Calculated properties

crystal & space group & case & lab value & theory & remark & result \\
\hline
PbHgSeTe & R3m & under 1 GPa pressure & - & DFT (LDA) & - & average volume per atom 26.6 Å³ per atom \\
CoZn$_5$O$_6$ & P3m1 & biaxially strained by -1% in the (0001) plane & - & DFT-PBEsol & - & cell parameter a 3.190 Å; unit-cell parameter c 15.85 Å; density 5.726 g cm⁻³; mean nearest-neighbour distance 1.958 Å; minimum distance from Co to its nearest neighbors 1.942 Å; distance from cobalt to the furthest atom in its first coordination sphere 1.950 Å \\
PbSb2O6-type strontium metaantimonate & P$\bar{3}$1m & - & a = 5.272, c = 5.366 Å (294 K, diffraction) & DFT-PBEsol & - & density 5.412 g cm⁻³; mean nearest-neighbour distance 2.066 Å; cell parameter a 5.304 Å; unit-cell parameter c 5.378 Å; average nearest-neighbor distance at the 6-coordinate Sr site 2.540 Å \\
LiBiI$_4$ & C2/m & - & - & PBE+D3(BJ) & - & frequency of the lowest Γ-point optical mode (negative values denote imaginary frequencies) 39.34 1/cm \\
FePd6Ag & P4/mmm & - & - & PET-OMat-S (machine-learned potential) & - & average volume per atom 15.3 Å³ per atom \\
AlBNP & P$\bar{6}$m2 & - & - & PBE+D3(BJ) & - & average volume per atom 14.0 Å³ per atom \\
ZnAl$_6$SiN$_8$ & Pm & - & - & DFT-r2SCAN & - & mean clamped-ion dielectric constant 4.417 \\
SrAl$_2$TiO$_6$ & P4/mmm & - & - & SCAN & doubtful: it includes the strain energy of another functional's geometry & formation energy from the elements -2.98 eV atom⁻¹ \\
Al$_2$PAs & R3m & - & - & DFT-PBEsol & - & stiffness matrix element C33 153.4 GPa; stiffness matrix element C44 37.43 GPa; Poisson's ratio from the Hill-averaged bulk and shear moduli 0.272; empirical-model Hv 6.421 GPa; longitudinal wave velocity of the polycrystalline aggregate 6.661 km/s; polycrystalline transverse sound velocity 3.725 km/s \\
ZrNb$_5$N$_6$ & Cmmm & - & - & SCAN & doubtful: it includes the strain energy of another functional's geometry & formation energy from the elements -1.28 eV atom⁻¹ \\
YLuAl2O6 & I-42m & at 20 GPa & - & DFT-PBE & - & volumetric change -8.156 % \\
Ge$_2$CO$_2$ & I$\bar{4}$m2 & - & - & PBE+D3(BJ) & doubtful & hole effective mass (harmonic mean over directions) 0.653 m0; G$_{VRH}$ 43.92 GPa; Hill Young's modulus E$_H$ 107.5 GPa; stiffness matrix element C44 19.23 GPa; Poisson's ratio from the Hill-averaged bulk and shear moduli 0.224 \\
MnFePtNi & Pmmm & [100] axis strained uniaxially by +2.4% & - & DFT (LDA) & - & D(E) averaged from about 0.2 eV below to about 0.2 eV above E$_F$ 1.345 states/eV per atom; spin polarization P close to the Fermi level 1.58 %; maximum site-projected spin moment 2.860 μ_B \\
Rb$_2$Pd$_3$Se$_4$ & Fddd & - & - & PBE0@PBE & - & theoretical E$_g$ (direct) 2.645 eV \\
wurtzite aluminum arsenide & P6$_3$mc & - & AlAs (F-43m): shear modulus = 44 GPa, Young's modulus = 116 GPa & PET-OMAD-S (machine-learned potential) & - & G$_{VRH}$ 35.32 GPa; Hill Young's modulus E$_H$ 90.76 GPa; stiffness matrix element C11 121.8 GPa; stiffness matrix element C12 52.88 GPa; stiffness matrix element C13 35.53 GPa; stiffness matrix element C33 141.2 GPa \\
Cu2InAlO4 & P-3m1 & - & - & MACE-MPA-0 (machine-learned potential) & - & stiffness matrix element C44 23.80 GPa; Poisson's ratio from the Hill-averaged bulk and shear moduli 0.352; longitudinal wave velocity of the polycrystalline aggregate 5.763 km/s; polycrystalline transverse sound velocity 2.755 km/s; Debye temperature from elastic wave velocities 399.9 K \\
Co$_3$Ni & P2/m & [001] axis strained uniaxially by +1.5% & - & DFT-PBEsol & - & average volume per atom 10.4 Å³ per atom \\
Th$_2$N$_2$BrCl & P2$_1$/m & biaxially strained by +1.5% in the (001) plane & - & DFT-PBEsol & - & average volume per atom 20.1 Å³ per atom \\
In$_2$AlP$_2$Sb & I$\bar{4}$m2 & - & - & PW91 & - & bulk elastic modulus 56 GPa \\
InLiO & P4/mmm & biaxially strained by +3% in the (110) plane & - & WC & - & D(E) averaged from about 0.2 eV below to about 0.2 eV above E$_F$ 0.165 states/eV per atom; average Fermi velocity 7.169 10⁵ m/s \\
24R-silicon carbide & - & biaxially strained by -0.5% in the (0001) plane & unstrained SiC (24R, R3m): band gap = 2.73 eV (8 K, exciton energy gap) & GFN1-xTB (tight binding) & - & theoretical band gap E$_g$ 2.09 eV \\
IrCu & R$\bar{3}$m & - & - & DFT-r2SCAN & - & D(E) averaged from about 0.2 eV below to about 0.2 eV above E$_F$ 1.114 states/eV per atom; average Fermi velocity 3.773 10⁵ m/s \\
L10 NiFe & P4/mmm & +1% biaxial strain in the (001) plane & - & DFT-PBEsol & without LO-TO splitting & highest phonon wavenumber at q = 0 (without LO–TO splitting) 300 1/cm \\
NbSnS3Se & P3m1 & - & - & r²SCAN+rVV10 & doubtful: it includes the strain energy of another functional's geometry & formation energy from the elements -0.79 eV atom⁻¹ \\
rhombohedral potassium niobate & R3m & - & KNbO3 (P4mm): volume = 12.98 Å³/atom (diffraction) & DFT-PBE & - & average volume per atom 13.4 Å³ per atom \\
Zn2In2O5 & - & sheet & - & DFT-PBEsol & - & mean nearest-neighbour distance 2.122 Å; thickness d from the bottommost to the topmost atom 9.369 Å; cell parameter a 3.210 Å; average nearest-neighbor distance at the 6-coordinate Zn site 2.187 Å \\
ZrSnO$_4$ & Cmmm & constrained to the GeSnO$_4$ lattice & - & DFT-PBE & - & frequency of the lowest Γ-point optical mode (negative values denote imaginary frequencies) -138.6 1/cm \\
LaAgOS & P3m1 & +0.8% biaxial strain in the (0001) plane & - & PET-OMat-S (machine-learned potential) & - & frequency of the lowest Γ-point optical mode (negative values denote imaginary frequencies) 25.71 1/cm \\
TaNbS$_8$ & P422 & under +1.2% shear between [100] and [001] & - & DFT-r2SCAN & - & mean nearest-neighbour distance 2.244 Å; minimum distance from Nb to its nearest neighbors 2.561 Å; distance from niobium to the furthest atom in its first coordination sphere 2.577 Å \\
Ir3Ni3GeSi2 & P-6 & -0.75% biaxial strain in the (0001) plane & - & PET-OMat-S (machine-learned potential) & - & elastic strain energy 0.972 meV atom⁻¹; mean in-plane normal stress in the tension-positive convention -1.678 GPa \\
VTaNbC3 & P-3m1 & P-3m1 order with 0% unlike pairs & - & DFT-PBEsol & - & D(E) averaged from about 0.4 eV below to about 0.4 eV above E$_F$ 0.429 states/eV per atom; E − E(P3m1 ordering) 7.521 meV atom⁻¹ \\
TiTa$_3$Co$_8$ & P$\bar{4}$m2 & - & - & DFT-PBEsol & - & density 12.08 g cm⁻³; mean nearest-neighbour distance 2.472 Å; cell parameter a 4.691 Å; unit-cell parameter c 6.635 Å; average nearest-neighbor distance at the 16-coordinate Ta site 2.783 Å \\